{"formula": "Ca₂Bi", "sg": "I4/mmm, No. 139", "xc": "DFT-PBEsol", "volume [Å³ per atom]": 32.1, "experiment": "volume = 30.71 Å³/atom (diffraction)"}